1. ZrSiO<sub>4</sub> (zirconium(IV) silicate) (I4<sub>1</sub>/amd, tetragonal), -1% isotropic strain within the (110) plane: DFT (PBEsol) volume 10.8 Å³/atom [lab value: unstrained ZrSiO4 (I41/amd): volume 10.86 Å³/atom (diffraction)]
2. SbAlI<sub>6</sub> (C2/m, monoclinic): r2SCAN+rVV10 (remark: doubtful: it includes the strain energy of another functional's geometry) formation energy -0.83 eV/atom